monoclinic ZrAl₂ZnN₄ in No. 6 by PET-MAD-S 1.6+D3(BJ) (machine-learned potential) → compression modulus 181 GPa
monoclinic Ba₂N₂H in No. 15 by BEEF-vdW → N(E) within ~0.2 eV of EF 0.453 states/eV per atom
tetragonal Mg₂SiGeAs₄ in No. 82 by LDA → MgSiAs₂–MgGeAs₂ mixing energy (I-42d endmembers as reference) -0.418 meV per atom
monoclinic GaBr₂I in No. 12, at a pressure of 4 GPa by rVV10 → calculated electronic band gap 2.00 eV
tetragonal ScPS in No. 129, at the lattice parameters of ScAsS by LDA (remark: doubtful) → lowest zone-centre optic mode frequency (negative when imaginary) -348.4 1/cm
rhombohedral Y₂S₃ in No. 167 by GAM → average volume per atom 25.7 Å³/atom [lab value: Y2S3 (P21/m): volume 23.57 Å³/atom (293 K, diffraction)]
rhombohedral ordered Ba₀.₈Sr₀.₂Te in No. 166 by MS-PBEl → electron effective mass 0.40 mₑ
orthorhombic Ir₅V₃ in No. 38 by PET-OMat-S (machine-learned potential) → compression modulus 281 GPa
tetragonal RhMo₂V₃ in No. 123 by r2SCAN → N(E) within ~0.2 eV of EF 0.757 states/eV per atom, ħω_p (directional average) 3.858 eV, unscreened plasma energy in the basal plane 4.055 eV, ωp ∥ c 3.430 eV, bulk resistivity × MFP, directional mean 13.03 10⁻¹⁶ Ω m², (ρλ)_ab 11.67 10⁻¹⁶ Ω m²
GaGeO3 in P-31m by LDA → Debye temperature from elastic constants 501.7 K
cubic PtSi₂ in No. 225 by r2SCAN (remark: without LO-TO splitting) → ω_max(Γ) 302 1/cm
rhombohedral Bi₄Ga₄HgSe in No. 160 by PET-MAD-S 1.6 (machine-learned potential) → Hill-averaged shear modulus GH 21.83 GPa, Young's modulus E in the Hill approximation 55.99 GPa, C11 74.88 GPa, C12 27.06 GPa, C13 23.84 GPa, C33 87.10 GPa